Calculated properties

According to r²SCAN+U+rVV10, Hg2MnBr6 (P-31m, No. 162) has an E_f of -0.76 eV atom⁻¹.
According to r2SCAN, Na3RhH4 (I4/mmm) has an E_f of -0.33 eV atom⁻¹.
According to PBE, cubic perovskite CsYbF3 has an E_f of -3.29 eV atom⁻¹.
According to PBE, LiNdOS (P4/nmm, No. 129) has an E_f of -2.38 eV atom⁻¹.
At the r2SCAN level, CrHfN (P4/nmm, No. 129) (treated as non-magnetic) shows an E_f of -1.14 eV atom⁻¹.
At the r2SCAN level, CeCo12B6 (R-3m, No. 166) shows an E_f of -0.26 eV atom⁻¹.
According to r2SCAN, K2CrVF6 (Fm-3m, No. 225) has an E_f of -2.97 eV atom⁻¹.
At the PBE level, CeNi5 (P6/mmm, No. 191) shows an E_f of -0.34 eV atom⁻¹. Experiment gives it a formation enthalpy of -168 kJ/mol (by direct synthesis calorimetry).
According to r2SCAN, Cs5AuSn4 (R-3, No. 148) (treated as non-magnetic) has an E_f of -0.33 eV atom⁻¹.
At the r2SCAN level, RbFeTi2O6 (Immm, No. 71) shows an E_f of -2.74 eV atom⁻¹.
According to r2SCAN, Tm2S3 (R-3c) has an E_f of -2.39 eV atom⁻¹.
According to r2SCAN, Sc4ZnGa (I422, No. 97) has an E_f of -0.33 eV atom⁻¹.
At the r2SCAN level, Sc4HgF2 (P-3m1) shows an E_f of -1.62 eV atom⁻¹.
At the r2SCAN level, ZrFeP (Pnma, No. 62) shows an E_f of -0.98 eV atom⁻¹.
According to r2SCAN, BaHg2As2 (P-3m1, No. 164) has an E_f of -0.56 eV atom⁻¹.
At the r²SCAN+rVV10 level, KGeCl5 (P4/m) shows an E_f of -1.29 eV atom⁻¹.